{"compound": "Sr2PO3F3", "space_group": "P1, #1", "method": "r²SCAN", "volume [Å³ per atom]": 14.0}
{"compound": "CaCN2", "space_group": "Pnnm", "method": "r²SCAN", "volume [Å³ per atom]": 13.8, "measured": "CaCN2 (R-3m): volume = 14.54 Å³/atom (diffraction)"}
{"compound": "NiSn", "space_group": "P63/mmc, #194", "method": "PBE", "volume [Å³ per atom]": 17.6, "measured": "volume = 18.18 Å³/atom (diffraction)"}
{"compound": "SrCuF4", "space_group": "I4/mcm, #140", "method": "r²SCAN", "volume [Å³ per atom]": 14.1, "measured": "volume = 14.16 Å³/atom (diffraction)"}
{"compound": "ScNbO4", "space_group": "Cm, #8", "method": "r2SCAN+U", "volume [Å³ per atom]": 13.8}
{"compound": "LiSr2Ir3", "space_group": "R-3m", "system": "no spin", "method": "r²SCAN", "volume [Å³ per atom]": 19.3}
{"compound": "Li2SiF6", "space_group": "P312, #149", "method": "PBE", "volume [Å³ per atom]": 10.4}
{"compound": "BaSb2N4", "space_group": "P21, #4", "method": "r2SCAN+rVV10", "volume [Å³ per atom]": 18.4}
{"compound": "tetragonal Mn2Sb", "method": "r²SCAN", "volume [Å³ per atom]": 18.8, "measured": "volume = 18.17 Å³/atom (diffraction)"}
{"compound": "LiBa", "space_group": "Pm-3m", "method": "r²SCAN", "volume [Å³ per atom]": 44.2}
{"compound": "NO3I", "space_group": "P212121, #19", "method": "r2SCAN+rVV10", "volume [Å³ per atom]": 18.4}
{"compound": "L12 Pt3Al", "method": "r²SCAN", "volume [Å³ per atom]": 14.7}
{"compound": "FeSbTe", "space_group": "P21/c, #14", "system": "nonmagnetic calculation", "method": "r²SCAN", "volume [Å³ per atom]": 20.4}
{"compound": "ZnCo3O4", "space_group": "P63mc, #186", "method": "r2SCAN+U", "volume [Å³ per atom]": 11.9}
{"compound": "BaRhO3", "space_group": "R-3c, #167", "method": "r²SCAN", "volume [Å³ per atom]": 13.0, "measured": "BaRhO3 (P63/mmc): volume = 13.78 Å³/atom (diffraction)"}
{"compound": "La3In", "space_group": "Pmmn", "method": "r²SCAN", "volume [Å³ per atom]": 32.6, "measured": "La3In (Pm-3m): volume = 32.88 Å³/atom (diffraction)"}